rhombohedral SnCd4Se2Te3 (space group R3m) was studied in PET-MAD-S 1.6 (machine-learned potential), where its lowest q = 0 optical phonon frequency ν_opt (minus sign if imaginary) equals 30.82 1/cm. Within r²SCAN+rVV10+SOC, monoclinic Ba4Pb2BiAsSb2 (space group Pm) (cell parameters taken from Ba4Hg2BiAsSb2) is found to have a near-Fermi-level density of states (DOS, window half-width ≈ 0.2 eV) of 0.180 states/eV per atom. Within PET-OMat-S+D3(BJ) (machine-learned potential), 3R-CuGaO2 (biaxial ε∥ = +1%, (10-10) plane) is found to have a volume of 11.2 A^3/atom. In experiments on unstrained CuGaO2 (R-3m), the volume is 11.32 Å³/atom (diffraction). Within r2SCAN, monoclinic AgAsO3 (space group C2/m) is found to have a volume of 12.2 A^3/atom. As measured, AgAsO3 (Pca21) has a volume of 13.57 Å³/atom (diffraction). Sr2CaMg6N6 (space group P-31m) was studied in PBEsol, where its longitudinal wave velocity of the polycrystalline aggregate equals 7.556 km/s, its transverse acoustic velocity vT in polycrystalline form equals 4.603 km/s and its θD from the mean sound velocity equals 630.0 K. Mg2ZrTaN4 (space group P2/m) was studied in PBEsol (remark: without LO-TO splitting), where its highest phonon wavenumber at q = 0 (without LO–TO splitting) equals 657 1/cm. cubic beryllium zinc selenide Be3ZnSe4 (space group P-43m) was studied in r2SCAN, where its lattice parameter a equals 5.296 Å, its density equals 4.564 g/cm3, its avg. NN distance rNN equals 2.277 Å, its shortest Be nearest-neighbour distance equals 2.259 Å and its maximum distance from Be to its first-shell neighbors equals 2.259 Å. LiCu2Si (space group Fm-3m) (at 15 GPa) was studied in PET-OMAD-S (machine-learned potential), where its volume equals 10.3 A^3/atom. In the lab, LiCu2Si (Fm-3m) at ambient pressure shows a volume of 12.04 Å³/atom (diffraction). Within HSE12s, trigonal Fe-Al compound Fe7Al2 (space group P-3m1) (biaxial ε∥ = +3.6%, (0001) plane) is found to have a theoretical bandgap of 0.00 eV. Within M06-SX, orthorhombic Mg4Bi2AsPO12 (space group Amm2) (at 1.5 GPa) is found to have a theoretical Eg^dir of 5.382 eV. C40 VSi2 (biaxial ε∥ = +2%, (11-20) plane) was studied in SCAN, where its near-Fermi-level density of states (DOS, window half-width ≈ 0.2 eV) equals 0.566 states/eV per atom, its total energy per atom referenced to zero strain equals 14.79 meV/atom and its average in-plane normal stress (+ tensile, − compressive) equals 8.965 GPa. rhombohedral lutetium rhodium hydride LuRhH6 (space group R-3m) was studied in PBEsol (remark: without LO-TO splitting), where its highest phonon wavenumber at q = 0 (without LO–TO splitting) equals 2017 1/cm. tetragonal tungsten gallium phosphide W2GaP (space group P4mm) was studied in LDA (remark: without LO-TO splitting), where its highest phonon wavenumber at q = 0 (without LO–TO splitting) equals 312 1/cm. tetragonal SrSiN2 (space group I-42d) was studied in r2SCAN (remark: without LO-TO splitting), where its highest phonon wavenumber at q = 0 (without LO–TO splitting) equals 943 1/cm. LiZrCu4 (space group F-43m) was studied in PBEsol, where its formation enthalpy equals -0.11 eV atom⁻¹. Within r2SCAN, ZnInF6 (space group R-3) (remark: without LO-TO splitting) is found to have a highest phonon wavenumber at q = 0 (without LO–TO splitting) of 549 1/cm. Within vdW-DF-cx, zinc-blende InN is found to have a volume of 16.0 A^3/atom. As measured, InN (P63mc) has a volume of 15.39 Å³/atom (diffraction). hexagonal MnCN2 (space group P-6m2) (cell parameters taken from FeCN2) was studied in optPBE-vdW, where its theoretical bandgap equals 0.00 eV. In the lab, unstrained MnCN2 (R-3m) shows a band gap of 3.4 eV (powder, 295 K, N K-edge X-ray emission and absorption). rhombohedral ordered Rb0.5Na0.5Br (space group R-3m) was studied in r2SCAN, where its hole effective mass mh* harmonically averaged over directions equals 1.404 mₑ. BC8 Si was studied in WC, where its volume equals 18.1 A^3/atom. In experiments on it, the volume is 18.26 Å³/atom (diffraction). Within HSE06, tetragonal ordered Cs0.5K0.5MgAs (space group P4mm) is found to have a volume of 29.8 A^3/atom. rhombohedral lutetium zirconium nitride LuZrN2 (space group R-3m) was studied in optB86b-vdW, where its volume equals 12.5 A^3/atom. Within vdW-DF3-opt1, trigonal SrPtTeO6 (space group P312) (biaxial ε∥ = -1.5%, (0001) plane) is found to have a theoretical Eg^dir of 2.459 eV. Within r2SCAN, trigonal MgZrTeO6 (space group P312) is found to have a volume of 12.1 A^3/atom. Within HSE06, monoclinic rubidium lithium cadmium oxide RbLiCd3O4 (space group Cm) is found to have an average of the 6 shortest interatomic distances from the Rb site of 2.936 Å. Within PBEsol, chalcopyrite MgSiP2 is found to have a theoretical Eg^dir of 1.147 eV. Experiment gives it a band gap of 2.34 eV (chalcopyrite, UV-vis-NIR transmittance). Sc3Pt2Mg (space group P4/mmm) was studied in r²SCAN+SOC, where its near-Fermi-level density of states (DOS, window half-width ≈ 0.2 eV) equals 0.578 states/eV per atom. Within r2SCAN, CsLiI2 (space group P4/nmm) is found to have a lattice parameter a of 5.622 Å, a c of 10.65 Å, a density of 3.882 g/cm3, an avg. NN distance rNN of 3.063 Å, a shortest Li nearest-neighbour distance of 2.715 Å and a maximum distance from Li to its first-shell neighbors of 2.960 Å. MgZnGa (space group F-43m) was studied in PBEsol, where its compression modulus equals 57 GPa. tetragonal Ta-Pt compound TaPt (space group P4/nmm) was studied in r2SCAN, where its lowest q = 0 optical phonon frequency ν_opt (minus sign if imaginary) equals 112.3 1/cm. Within vdW-DF2, orthorhombic Sc-Ni-Sn compound Sc2Ni2Sn (space group Immm) is found to have a near-Fermi-level density of states (DOS, window half-width ≈ 0.2 eV) of 0.655 states/eV per atom. Within rigid-ion Morse (force field), tetragonal calcium scandium oxide Ca2Sc2O5 (space group P4/mmm) is found to have a lowest q = 0 optical phonon frequency ν_opt (minus sign if imaginary) of -105.0 1/cm.